{"compound": "NbRu2Zn", "space_group": "Fm-3m, no. 225", "method": "MACE-MPA-0 (machine-learned potential)", "VRH shear modulus G [GPa]": 102.4, "Hill Young's modulus E_H [GPa]": 267.6, "elastic constant C11 [GPa]": 354.9, "elastic constant C12 [GPa]": 168.5, "elastic constant C44 [GPa]": 109.1, "Poisson's ratio (Voigt–Reuss–Hill average)": 0.307}
{"compound": "TlAu2Sb", "space_group": "P4/mmm, no. 123", "method": "PBEsol", "crystallographic density D_x [g/cc]": 12.91, "mean nearest-neighbor separation [Å]": 2.844, "unit-cell edge length a [Å]": 4.021, "c-axis length [Å]": 5.727, "Tl-site bond length averaged over the 6 nearest neighbours [Å]": 2.850}
{"compound": "Li7SbO6", "space_group": "R3, no. 146", "method": "PBE0", "calculated energy band gap [eV]": 6.4}
{"compound": "Ga4Al2As3Sb3", "space_group": "P3m1, no. 156", "method": "MACE-MPA-0 (machine-learned potential)", "VRH shear modulus G [GPa]": 25.90, "Hill Young's modulus E_H [GPa]": 66.85, "elastic constant C11 [GPa]": 93.75, "elastic constant C12 [GPa]": 35.08, "elastic constant C13 [GPa]": 29.08, "elastic constant C33 [GPa]": 104.9}
{"compound": "MnCo2Al", "space_group": "Fm-3m", "system": "+1.5% biaxial strain in the (001) plane", "method": "PBEsol", "crystallographic density D_x [g/cc]": 7.360, "mean nearest-neighbor separation [Å]": 2.447, "shortest Al–neighbor distance in the first coordination shell [Å]": 2.447, "longest Al–neighbour distance in the first coordination sphere [Å]": 2.447, "ε_⊥ (normal to the (001) plane) [%]": -1.613}
{"compound": "zirconium dioxide", "space_group": "Pnma, no. 62", "method": "PBEsol", "atomic volume [Å³ per atom]": 21, "measured": "ZrO2 (P21/c): volume = 11.88 Å³/atom (diffraction)"}
{"compound": "CoCrS2Br2", "system": "2D sheet, -2% uniaxial strain along a shortest lattice vector", "method": "LDA", "EA [eV]": 5.7}
{"compound": "tantalum monocarbide", "space_group": "F-43m, no. 216", "method": "LAK", "calculated energy band gap [eV]": 0.0}